First-principles data

When a neutral Mg vacancy (site 3 of 3) in Mg7Al in P-6m2 (48-atom cell, Al-rich) is calculated with revPBE (remark: doubtful), the defect formation enthalpy ΔH_f is 0.7 eV. When the (11-20) surface of RhCo in P-6m2 (3.9 Å film) is calculated with vdW-DF-cx, the electron work function is 4.2 eV. We ran r²SCAN on the (1 1 0) chalcopyrite CuGaSe2 surface in I-42d, tetragonal (17.7 Å thick film) (remark: doubtful: it includes the strain energy of another functional's geometry) and found that its surface energy σ is 0.4 J/m². When the (110) surface of SnGe in F-43m (11.0 Å film, hydrogen-capped) is calculated with PW91, the electron affinity is 4.3 eV. We ran mBJ on ordered Ge0.25Si0.75O2 in C2/m, monoclinic and found that its theoretical largest gap near E_F is 5.546 eV and its theoretical energy of the lowest unoccupied state relative to the highest occupied state is 5.546 eV. When a sheet of 1T-SnSe2 in P-3m1 (2 layers) is calculated with PBE+D3, the ionisation energy is 6.1 eV. When PtTe in R-3m is calculated with LDA, the DOS within ~0.4 eV of E_F is 0.468 states/eV per atom. We ran PBE on ordered Cd0.5Mg0.5O in R-3m, rhombohedral and found that its theoretical minimum direct energy gap is 1.726 eV. When V(Cd)^× in CdHg2SeTe2 in P3m1, trigonal (24-atom simulation cell, with respect to the elemental phases) is calculated with SevenNet-0 (machine-learned potential), the defect formation enthalpy ΔH_f is 1.7 eV. When Zr substituting for Ti in L12 TiPd3 in Pm-3m (1 in 8) is calculated with PBEsol, the substitution energy E_sub is -0.6 eV. When a neutral H interstitial in inverse spinel MgGa2O4 in Imma (28-atom cell) is calculated with PBEsol, the greatest distance moved by any host atom is 0.251 Å. When the (0001) β-Si3N4 surface (5.9 Å thick film) is calculated with PBE, the theoretical minimum direct energy gap is 2.261 eV. In the lab, bulk Si3N4 (c (cubic), Fd-3m) shows a band gap of 4.8 eV. When a (010) film of YScInN3 (about 7 Å thick (on the ordered crystal's own axes)) is calculated with PBE, the electron affinity is 2.7 eV. When the (10-10) B4 MgO surface (8.6 Å thick film) is calculated with r²SCAN, the electron affinity is 2.2 eV. Experiment gives MgO (Fm-3m) an electron affinity of 1.2 eV. We ran HSE06 on the (1 1 1) Cu2O surface in Pn-3m, cubic (7.5 Å thick film) and found that its ionisation energy is 5.8 eV. In experiments on it, the ionisation energy is 5.54 eV (cuprite, simple cubic, (111) face, 300 K, photoemission with 6 eV laser light). We ran PBEsol on As substituting for Se in a sheet of HfNbSeSTe2 (1 in 6) and found that its unit-cell edge length a is 7.187 Å, its unit-cell parameter b is 12.47 Å, its out-of-plane distance between the outermost atoms is 3.919 Å, its average distance from the impurity site to the 3 nearest atoms is 2.594 Å and its per-atom area change ΔA/A_0 is -0.016 %.